Q: What does GGA-PBEsol give for a neutral missing Nb atom (v_Nb) in rhombohedral Rb3NbSeTe3 (R3m, rhombohedral) (32-site supercell, all Δμ = 0 relative to the elemental phases)?
A: The ΔEf is 2.51 eV.

Q: What does r²SCAN give for S substituting for O (site 3 of 3) in Ca2NiWO6 (P21/c) (1 in 24)?
A: The net spin magnetic moment per cell is 8 μB and the maximum local spin moment is 1.693 μB.

Task: estimate the r²SCAN result for orthorhombic RuBiPb (Fdd2, orthorhombic).
Answer: formation energy from the elements 0.20 eV per atom

Q: What does DFT-LDA give for a Cu dopant on a Mo site (Cu_Mo) in trigonal ZrMo2O8 (P-3m1, trigonal) (25% Cu-doped)?
A: The net spin magnetic moment per cell is 5 μB and the maximum local spin moment is 1.336 μB.

Q: What does GGA-PBEsol give for triclinic C16N8H48Br3Cl (P1, triclinic)?
A: The GH is 5.01 GPa, the Young's modulus E in the Hill approximation is 12.82 GPa, the highest Γ-point phonon frequency of the simulation cell is 3222 cm⁻¹, the mixing energy relative to C4N2H12Br and C4N2H12Cl in the P21/c structure is 0.180 meV/atom, the Poisson's ratio (Hill) is 0.279 and the speed of sound (longitudinal, polycrystalline) is 3.269 km s⁻¹.

Q: What does r²SCAN give for tetragonal CaBe2N2 (I4/mcm, tetragonal)?
A: The volume is 10.5 Å3/atom.
As measured, it has a volume of 10.64 Å³/atom (diffraction).

Task: estimate the HSEsol result for Al2CO (I-42d).
Answer: electron band mass 0.36 m_e

Task: estimate the vdW-DF3-opt1 result for a neutral missing Sb atom (v_Sb) in hexagonal Ti4SbN2S (P-6m2, hexagonal) (calculated in a cell of 32 atoms) (remark: doubtful: the average over energy may be far from the value at the Fermi level itself, and can even change the other way).
Answer: DOS within ~0.4 eV of EF 0.560 states/eV per atom

Q: What does vdW-DF3-opt1 give for trigonal Mg2Ag3In (P-3m1, trigonal)?
A: The DOS within ~0.2 eV of EF is 0.240 states/eV per atom.

Task: estimate the r2SCAN+D3(BJ) result for monoclinic Sn4S5Te3 (Pm, monoclinic).
Answer: DOS within ~0.4 eV of EF 0.131 states/eV per atom

Q: What does HSE give for a Hf dopant on a Ca site (Hf_Ca) in tetragonal CaLaPd5P2 (P4/mmm, tetragonal) (1 out of 4) (remark: doubtful)?
A: The substitution energy E_sub is -0.30 eV.

Q: What does r²SCAN give for cubic ScPdCuSn (F-43m, cubic)?
A: The a-axis length is 6.464 angstrom.

Task: estimate the r2SCAN+rVV10 result for a neutral missing Ge atom (v_Ge) (site 3 of 3) in hexagonal Pd2Ni12Ge7 (P-6, hexagonal) (calculated in a cell of 42 atoms).
Answer: DOS within ~0.4 eV of EF 0.555 states/eV per atom

Task: estimate the BEEF-vdW result for the (100) surface of KHSe3 (P-1) (6.3 Å film) (remark: doubtful: it includes the strain energy of another functional's geometry).
Answer: γ_surf 0.18 J/m2

Task: estimate the GGA-PBEsol result for the trigonal NiRhF6 (11-20) surface (P312, trigonal) (9.5 Å thick film) (remark: doubtful: the smearing may have much effect on the result).
Answer: magnetic moment 0.37 Bohr magnetons per atom

Q: What does MACE-MPA-0 (machine-learned potential) give for a S dopant on a P site (S_P) in rhombohedral La8As3P3N (R-3m, rhombohedral) (1 out of 6)?
A: The substitution energy E_sub is -1.25 eV.

Task: estimate the r²SCAN result for orthorhombic Au2Sn2Sb (Cmc21, orthorhombic).
Answer: a-axis length 4.339 angstrom, b 12.82 angstrom and c lattice constant 9.601 angstrom

Q: What does GGA-PBEsol give for a Se dopant on an O site (Se_O) (2-fold site) in sanmartinite (ZnWO4) (1 out of 16)?
A: The substitution energy E_sub is 3.89 eV.

Q: What does GGA-PBEsol give for the monoclinic AgBi2F8 (110) surface (C2/m, monoclinic) (3.5 Å thick film)?
A: The γ_surf is 0.22 J/m2.

Q: What does r2SCAN+D3(BJ) give for a B dopant on a C site (B_C) in monoclinic CsC2O2 (C2/m, monoclinic) (1 out of 16)?
A: The calculated largest Eg near the Fermi energy is 2.352 eV and the calculated HOMO-LUMO energy gap ΔEHL is 0.664 eV.

Task: estimate the HISS result for orthorhombic Ba2ZnBi2 (Cmc21, orthorhombic).
Answer: calculated minimum vertical band gap 0.496 eV

Q: What does vdW-DF give for a Sb dopant on a Te site (Sb_Te) (next to 3 Cd and 1 Zn) in orthorhombic Cd5ZnTe6 (I222, orthorhombic) (1 out of 12)?
A: The substitution energy E_sub is 1.32 eV.

Task: estimate the HSE result for a Ge dopant on a Fe site (Ge_Fe) in monoclinic Cs4Fe2O5 (C2/c, monoclinic) (1 out of 8) (remark: not the ground state).
Answer: calculated HOMO-LUMO energy gap ΔEHL 1.394 eV, net spin magnetic moment per cell 34 μB and maximum local spin moment 3.865 μB

Task: estimate the HSE result for a Ta dopant on a Ti site (Ta_Ti) (6-fold site) in hexagonal Ti2W2AlC3 (P63mc, hexagonal) (25% Ta-doped).
Answer: DOS within ~0.4 eV of EF 0.263 states/eV per atom

Q: What does HSE give for the tetragonal Cs2CuAuCl6 (100) surface (I4/mmm, tetragonal) (7.1 Å thick film)?
A: The calculated band gap is 2.03 eV.

Q: What does r²SCAN give for monoclinic La2NiPdZn (Cm, monoclinic)?
A: The calculated band gap is 0.00 eV.

Q: What does DFT-LDA give for a neutral Al vacancy (site 2 of 2) in Ga4Al3As7 (C2) (56-atom cell, from the pure elements) (remark: doubtful: it includes the strain energy of another functional's geometry)?
A: The ΔEf is 3.93 eV.

Task: estimate the HSE result for the (110) surface of Ga2AsSb (I-42d) (6.3 Å film).
Answer: ionization energy 5.14 eV

Task: estimate the r²SCAN result for MgCu6Si2 (P4/mmm).
Answer: a-axis length 3.977 angstrom and c lattice constant 7.656 angstrom

Q: What does r2SCAN+rVV10 give for a sheet of PbMn2Br6?
A: The maximum local spin moment is 4.622 μB.

Q: What does r2SCAN+SOC give for the (100) surface of Rh3GeBi2 (Cmc21) (5.8 Å film)?
A: The workfunction is 4.26 eV.

Task: estimate the DFT-LDA result for the (001) surface of beta-SbO2 (C2/c) (3.9 Å film) (remark: doubtful: it includes the strain energy of another functional's geometry).
Answer: γ_surf 1.33 J/m2